Task: estimate the sX-LDA result for ZnMg$_4$S$_5$ (R3m, #160) (lattice parameters set to Mg$_4$ZnSe$_5$ values).
Answer: calculated direct band gap 2.770 eV

Task: estimate the MACE-MPA-0 (machine-learned potential) result for Cr2TaHfC4 (P2/m) (remark: not the ground state).
Answer: lowest optical phonon frequency at Γ (imaginary shown as negative) -85.03 1/cm

Task: estimate the DFT-r2SCAN result for Ni$_3$PdCo$_3$Fe$_7$ (P4mm, #99).
Answer: net magnetic moment μ 1.96 μB/atom

Task: estimate the DFT-PBEsol result for Ni7Cd (Fm-3m).
Answer: formation energy per atom 0.11 eV atom⁻¹

Q: What does DFT-r2SCAN give for PbPtSr (P2$_1$3, #198) ((001) plane strained biaxially by -1.5%)?
A: The density of electronic states g(E) within roughly 0.4 eV on either side of the Fermi level is 0.478 states/eV per atom, the energy difference ΔE with respect to the unstrained lattice is 3.010 meV per atom and the average in-plane stress (tensile positive) is -1.037 GPa.

Task: estimate the r2SCAN+rVV10 result for PtSnVS$_6$ (P3m1, #156).
Answer: formation energy per atom -0.68 eV atom⁻¹

Q: What does DFT-r2SCAN give for TiMo5Ir2 (P-4m2) (+1.5% uniaxial strain along [100])?
A: The density of electronic states g(E) within roughly 0.2 eV on either side of the Fermi level is 0.942 states/eV per atom, the energy difference ΔE with respect to the unstrained lattice is 4.398 meV per atom and the uniaxial normal stress (compression negative) is 6.330 GPa.

Task: estimate the DFT (LDA) result for Heusler Co$_2$MnSi (Fm$\bar{3}$m, #225) ((111) biaxial strain, ε$_∥$ = +2%, ε$_⊥$ = 0) (remark: doubtful: the average over energy may be far from the value at the Fermi level itself, and can even change the other way).
Answer: density of electronic states g(E) within roughly 0.2 eV on either side of the Fermi level 0.341 states/eV per atom, average Fermi velocity 4.685 10⁵ m/s and spin polarization P close to the Fermi level 77.29 %

Task: estimate the WC result for AlGa$_2$P$_3$ (Cm, #8) ((010) plane strained biaxially by +1%).
Answer: hole effective mass (harmonic mean over directions) 0.303 m_e

Q: What does r2SCAN+D3(BJ) give for Zr$_4$S$_2$Se$_5$Te (P3m1, #156)?
A: The calculated band gap is 0.00 eV.

Task: estimate the DFT-r2SCAN result for RhOsLa$_2$Si$_4$ (Amm2, #38).
Answer: formation energy per atom -0.91 eV atom⁻¹

Task: estimate the DFT-HSE06 result for In$_4$TeS$_3$ (C2/m, #12) (Cm atomic arrangement with 50% mixed pairs) (remark: doubtful: it includes the strain energy of another functional's geometry).
Answer: ΔE relative to the Pm configuration -8.303 meV per atom

Q: What does LAK give for Mg7In (P-6m2)?
A: The formation energy per atom is -0.03 eV atom⁻¹.

Task: estimate the DFT-r2SCAN result for trirutile zinc tantalate ((100) plane strained biaxially by +1%).
Answer: mean atomic volume 11.6 Å3/atom
Experimentally, unstrained ZnTa2O6 (Pbcn) has a volume of 11.32 Å³/atom (diffraction).

Q: What does DFT-r2SCAN give for MnCaTeSO$_8$ (P3m1, #156) (lattice parameters set to CaMgTeSO$_8$ values)?
A: The calculated band gap is 1.65 eV.

Task: estimate the rev-vdW-DF2 result for InGeS$_3$ (P$\bar{3}$1m, #162).
Answer: lowest optical phonon frequency at Γ (imaginary shown as negative) 47.83 1/cm

Task: estimate the r2SCAN+SOC result for AuBiTe (C2/c) (remark: doubtful: it includes the strain energy of another functional's geometry).
Answer: formation energy per atom -0.10 eV atom⁻¹

Q: What does SG4 give for PtIr$_3$Nb$_4$ (P2/m, #10)?
A: The mean atomic volume is 15.6 Å3/atom.

Task: estimate the DFT-r2SCAN result for AlTaGe (Cmcm, #63) (lattice parameters set to HfAlGe values).
Answer: mean NN distance 2.729 Å and average distance from the Ta site to its 12 nearest neighbors 2.973 Å

Q: What does DFT (LDA) give for fcc argon (pressurized to 6 GPa)?
A: The hole effective mass (harmonic mean over directions) is 1.217 m_e.

Q: What does DFT-PBEsol give for Pt$_4$CoFe$_3$ (C2/m, #12)?
A: The net magnetic moment μ is 1.49 μB/atom.

Task: estimate the DFT-PBEsol result for TiRu2Al5 (Cm).
Answer: formation energy per atom -0.32 eV atom⁻¹

Task: estimate the r2SCAN+rVV10 result for CuP2MoSe6 (C2/c).
Answer: hole effective mass (harmonic mean over directions) 0.756 m_e, highest spin moment of any atom 2.327 μB and ΔE relative to the C2 configuration 0.188 meV per atom

Q: What does DFT-PBEsol give for Mo$_2$W$_6$Nb$_3$ (C2/m, #12)?
A: The bulk modulus B$_0$ is 277 GPa.

Task: estimate the DFT-r2SCAN result for Zn$_6$Cu$_2$Mg (C2/m, #12).
Answer: mean atomic volume 13.9 Å3/atom

Q: What does DFT-r2SCAN give for CoPd$_5$Mn$_2$ (P3m1, #156)?
A: The net magnetic moment μ is 1.41 μB/atom.

Task: estimate the DFT-r2SCAN result for Al$_2$CoRu$_2$Nb (Pmma, #51).
Answer: a 4.237 Å, b-axis length 3.068 Å, lattice parameter c 12.62 Å, calculated density 8.257 g/cm³ and mean NN distance 2.525 Å

Q: What does CHGNet 0.3.0 (machine-learned potential) give for InPd$_6$Cr (P4/mmm, #123) (uniaxial strain ε = +1.5% along [100])?
A: The energy difference ΔE with respect to the unstrained lattice is 0.447 meV per atom and the uniaxial normal stress (compression negative) is 0.571 GPa.

Q: What does MACE-MPA-0 (machine-learned potential) give for delafossite CoPdO$_2$ (uniaxial [0001] strain of +2%, laterally clamped)?
A: The energy difference ΔE with respect to the unstrained lattice is 4.315 meV per atom and the uniaxial normal stress (compression negative) is 6.069 GPa.

Q: What does DFT-r2SCAN give for Co2Ga3 (P-3m1) (+2% uniaxial strain along [0001])?
A: The mean atomic volume is 13.5 Å3/atom.

Q: What does DFT-PBEsol give for cubic tin dioxide (Pa$\bar{3}$, #205)?
A: The mean atomic volume is 11.2 Å3/atom.
Experiment gives SnO2 (P42/mnm) a volume of 11.92 Å³/atom (diffraction).

Task: estimate the rev-vdW-DF2 result for PdZrHfS$_6$ (P1, #1) ((010) plane strained biaxially by +2%) (remark: doubtful: it relaxed to a cell whose proportions differ from the given one's by over 8%).
Answer: mean atomic volume 19.7 Å3/atom